Computed values

At the SevenNet-l3i5+D3(BJ) (machine-learned potential) level, AlCu₂ScO₄ [#12] shows a bulk modulus of 156 GPa. According to LDA, tellurium-I ([11̄00] axis strained uniaxially by +1.2%) (remark: without LO-TO splitting) has a highest optical phonon frequency at Γ of 125 1/cm. Experiment gives unstrained Te (P3221) a highest zone-centre phonon of 142 cm⁻¹ (Raman). At the PET-MAD-S 1.6 (machine-learned potential) level, Zr2Ir [I4/mcm] shows an E_form of -0.7 eV per atom. At the r2SCAN level, NiFe₂MnB₂ [#42] shows a DOS within ~0.2 eV of E_F of 0.550 states/eV per atom, a spin polarisation of the electronic states near the Fermi level of -10.68 % and a highest spin magnetic moment among all atomic sites of 2.577 μB. At the vdW-DF-cx level, SnSi4Ge5 [Imm2] (remark: doubtful) shows an electron effective mass of 0.27 m_0. At the PET-MAD-S 1.6 (machine-learned potential) level, Cu₅Mg₂ [#139] (+1.5% equibiaxial strain in (001)) shows a total energy per atom referenced to zero strain of 1.451 meV per atom and an average in-plane stress (tensile positive) of 1.176 GPa. According to MACE-MPA-0+D3(BJ) (machine-learned potential), ordered Sn₀.₈₇₅Si₀.₁₂₅ [#156] has a V/N of 32 Å3/atom. According to PET-OMat-S (machine-learned potential), Si₅C₃ [#215] (+3% equibiaxial strain in (001)) has a frequency of the lowest Γ-point optical mode (negative values denote imaginary frequencies) of 253.8 1/cm. At the PBE level, rock salt tantalum carbide (-1.6% equibiaxial strain in (001)) shows a V/N of 11 Å3/atom. In the lab, unstrained TaC (Fm-3m) shows a volume of 11.04 Å³/atom (diffraction). At the PBEsol level, Zr₂HfSiO₈ [#25] shows a calculated energy band gap of 1.8 eV. At the PBE level, Ti2SiGe [P2/m] (-3.6% uniaxial strain along [100]) shows a V/N of 15 Å3/atom. According to PET-OMAD-S (machine-learned potential), ordered Sn₀.₂₅Ge₀.₁₂₅Si₀.₆₂₅ [#25] has a frequency of the lowest Γ-point optical mode (negative values denote imaginary frequencies) of 58.75 1/cm. At the Tersoff (force field) level, SC16 gallium arsenide (under an applied pressure of 6 GPa) shows a V/N of 19 Å3/atom. In the lab, GaAs (F-43m) at ambient pressure shows a volume of 22.59 Å³/atom (diffraction). According to HSE06, Ca₂H₂ClBr [#99] (-1% equibiaxial strain in (001)) has a calculated direct band gap of 5.184 eV. According to revTPSS, C54 titanium digermanide (-0.75% equibiaxial strain in (001)) has a DOS within ~0.2 eV of E_F of 0.362 states/eV per atom. According to PET-MAD-S 1.6 (machine-learned potential), PbCd2SSe2 [P-3m1] (+1.2% biaxial strain in the (0001) plane) (remark: without LO-TO splitting) has a highest optical phonon frequency at Γ of 216 1/cm. At the LDA level, Ga₅InP₆ [#156] (remark: doubtful: it includes the strain energy of another functional's geometry) shows an E_form of -0.3 eV per atom. According to TASK, BC₂N [#25] (-0.75% equibiaxial strain in (100)) has a calculated direct band gap of 2.301 eV. At the PBE level, PbZrSr₂O₆ [#123] (fixed Sr₂TiPbO₆ cell) (remark: doubtful) shows an orientationally averaged effective hole mass (harmonic average) of 0.558 m_0. At the PBE level, CdHgO2 [P4/mmm] (+3% biaxial strain in the (001) plane) shows a DOS within ~0.2 eV of E_F of 0.148 states/eV per atom, a total energy per atom referenced to zero strain of 6.773 meV per atom and an average in-plane stress (tensile positive) of 2.610 GPa. According to PET-MAD-S 1.6 (machine-learned potential), Mo₃Zr₃C₂N₄ [#164] has a V/N of 12 Å3/atom. According to PBE, NaCl-type scandium bismuthide has a bulk modulus of 59 GPa. At the LDA level, zirconium diselenide (ZrSe₂) [#225] (remark: doubtful) shows a DOS within ~0.2 eV of E_F of 0.526 states/eV per atom. According to PBE, Ga₂YKSb₂ [#25] (under an applied pressure of 3 GPa) has a V/N of 27 Å3/atom.